Calculated properties

* rock salt ScSe [#225]: PBE average volume per atom 20.6 Å3/atom [experiment: volume = 20.09 Å³/atom (diffraction)]